DFT results

RuPt3SiGe3 in #6
functional: PBEsol
volume: 15.4 Å³ per atom

WCrN2 in #164
functional: PBE
remark: doubtful
volume: 9.3 Å³ per atom

NbZrCN in #160
functional: r2SCAN
volume: 11.7 Å³ per atom

Mg2CdZnO4 in C2/m, +1% biaxial strain in the (100) plane
functional: PBEsol
volume: 10.6 Å³ per atom

K2PdBr4 in P4/mmm
functional: PET-OMat-S (machine-learned potential)
volume: 36.1 Å³ per atom
lab value: volume = 33.79 Å³/atom (diffraction)

rutile tantalum dioxide in #136, at 6 GPa
functional: AM05
volume: 11.4 Å³ per atom
lab value: TaO2 (I41/a) at ambient pressure: volume = 11.31 Å³/atom (diffraction)

HfZr4Ti3Si8 in Pm, -0.75% biaxial strain in the (001) plane
functional: PBE
volume: 16.5 Å³ per atom

low clinoenstatite magnesium metasilicate
functional: rigid-ion Morse (force field)
volume: 10.7 Å³ per atom
lab value: volume = 10.45 Å³/atom (diffraction)